Calculated properties

wurtzite zinc telluride (P63mc), Mo dopant on a Zn site, 1 in 18; HISS (remark: doubtful: a missing or small moment may come from starting with too little spin, or none); calculated largest Eg near the Fermi energy: 2.032 eV; calculated gap between the highest occupied and lowest unoccupied levels: 2.032 eV; vs measured: ZnTe (P63mc): band gap = 2.3 eV (nanostructure, micro-photoluminescence of single nanowires at room temperature)
PbCd3SSe3 (Pmm2); LDA; calculated largest Eg near the Fermi energy: 0.769 eV; calculated gap between the highest occupied and lowest unoccupied levels: 0.769 eV
ordered Cd0.25Zn0.75S0.5Te0.5 (R3m), Al dopant on a Zn site (next to 1 S and 3 Te), 1 in 12; HSE06; calculated largest Eg near the Fermi energy: 0.623 eV; calculated gap between the highest occupied and lowest unoccupied levels: 0.000 eV
monoclinic Ba2BiTaO6, Ga dopant on a Bi site, 1 in 4; r2SCAN; calculated largest Eg near the Fermi energy: 3.288 eV; calculated gap between the highest occupied and lowest unoccupied levels: 3.288 eV; vs measured: Ba2BiTaO6 (R-3): band gap = 3.2 eV (film, 40 nm, optical absorption)
Cu2ZnSnS4 (I-4), Si substituting for Sn, 1 in 5; r2SCAN; calculated largest Eg near the Fermi energy: 0.659 eV; calculated gap between the highest occupied and lowest unoccupied levels: 0.659 eV
RbK4CuO2Se (P4/mmm), Ba dopant on a Rb site, 1 in 4; DD-r2SCANH (remark: doubtful); calculated largest Eg near the Fermi energy: 2.554 eV; net μ_spin per cell: 1 μ_B
cubic cesium cadmium trichloride (Pm-3m), neutral Cl monovacancy, 35-atom cell; LDA; calculated largest Eg near the Fermi energy: 1.387 eV; calculated gap between the highest occupied and lowest unoccupied levels: 0.000 eV; vs measured: undoped CsCdCl3 (P63/mmc): optical gap = 4.75 eV (optical absorption)
CaTiN2 (Pmmn), Se dopant on a N site (6-fold site), 1 in 16; HSE06; calculated largest Eg near the Fermi energy: 1.524 eV; calculated gap between the highest occupied and lowest unoccupied levels: 0.000 eV
Zr2TiS6 (P-3m1), neutral S vacancy (site 2 of 3), 36-atom cell; DD-r2SCANH (remark: doubtful: a hybrid seldom loses a moment, so this one has probably kept a false state from its start); calculated largest Eg near the Fermi energy: 0.915 eV; calculated gap between the highest occupied and lowest unoccupied levels: 0.000 eV; net μ_spin per cell: 0.000 μ_B; largest local spin magnetic moment μ_spin: 0.039 μ_B
CaV2O6 (C2/m), Ge substituting for O (site 3 of 3), 1 in 18; AM05; calculated largest Eg near the Fermi energy: 1.660 eV; calculated gap between the highest occupied and lowest unoccupied levels: 0.000 eV
chalcopyrite AgGaSe2 (I-42d), Zr substituting for Ag, 1 in 8; PBEsol (remark: doubtful: the moment doesn't fit the electron count, so bands are partly filled on this k-mesh); calculated largest Eg near the Fermi energy: 0.315 eV; calculated gap between the highest occupied and lowest unoccupied levels: 0.000 eV; vs measured: undoped AgGaSe2 (I-42d): band gap = 1.8 eV (powder, optical band gap)
aluminium monoxycarbide (R-3m), Ge dopant on an Al site (next to 6 C), 1 in 16; HSE06; calculated largest Eg near the Fermi energy: 1.284 eV; calculated gap between the highest occupied and lowest unoccupied levels: 0.000 eV
Pb8S4Se3Te (P-1), neutral Se vacancy (site 2 of 2), 32-atom cell; BEEF-vdW; calculated largest Eg near the Fermi energy: 0.245 eV; calculated gap between the highest occupied and lowest unoccupied levels: 0.245 eV
Sn3Ge4Si5 (Pm), Pb dopant on a Si site (site 3 of 5), 1 in 10; HSE06; calculated largest Eg near the Fermi energy: 0.402 eV; calculated gap between the highest occupied and lowest unoccupied levels: 0.402 eV
Rb2H2SeO2Cl4 (Cmc21); MVS; calculated largest Eg near the Fermi energy: 3.457 eV; calculated gap between the highest occupied and lowest unoccupied levels: 3.457 eV
iron trigallide (P42/mnm), Rh dopant on a Fe site, 1 in 8; r2SCAN (remark: doubtful); calculated largest Eg near the Fermi energy: 0.322 eV; calculated gap between the highest occupied and lowest unoccupied levels: 0.016 eV
Sr2CuP2O8 (C2/m), Ge dopant on a P site, 1 in 4; HSE06 (remark: not the ground state; doubtful); calculated largest Eg near the Fermi energy: 2.178 eV
CdGePAs (Cc), Ag dopant on a Cd site, 12.5% Ag; r2SCAN+D3(BJ); calculated largest Eg near the Fermi energy: 0.673 eV; calculated gap between the highest occupied and lowest unoccupied levels: 0.000 eV
ScInTe3 (Cc), Mn dopant on a Sc site, 1 in 6; r2SCAN (remark: doubtful: the moment doesn't fit the electron count, so bands are partly filled on this k-mesh); calculated largest Eg near the Fermi energy: 0.664 eV; calculated gap between the highest occupied and lowest unoccupied levels: 0.000 eV
CaBiO2I (Cmcm), F substituting for O, 1 in 12; PBEsol; calculated largest Eg near the Fermi energy: 2.626 eV; calculated gap between the highest occupied and lowest unoccupied levels: 0.000 eV
calcium pyroniobate (Fd-3m), Si dopant on an O site (next to 4 Ca), 1 in 28; PBEsol (remark: doubtful: the moment doesn't fit the electron count, so bands are partly filled on this k-mesh); calculated largest Eg near the Fermi energy: 1.510 eV; calculated gap between the highest occupied and lowest unoccupied levels: 0.000 eV; vs measured: undoped Ca2Nb2O7 (phase not stated): band gap = 4.3 eV (powder)
magnesium ditantalate (P42/mnm); TM; calculated largest Eg near the Fermi energy: 2.958 eV; calculated gap between the highest occupied and lowest unoccupied levels: 2.958 eV; vs measured: band gap = 4.28 eV (absorption edge in optical transmission)
ordered AgTe0.5S0.5 (Pc); HSE06; calculated largest Eg near the Fermi energy: 0.910 eV; calculated gap between the highest occupied and lowest unoccupied levels: 0.910 eV
Cu3PS4 (Pmn21), I substituting for S (site 2 of 3), 6.25% I; r2SCAN+rVV10; calculated largest Eg near the Fermi energy: 0.300 eV; calculated gap between the highest occupied and lowest unoccupied levels: 0.300 eV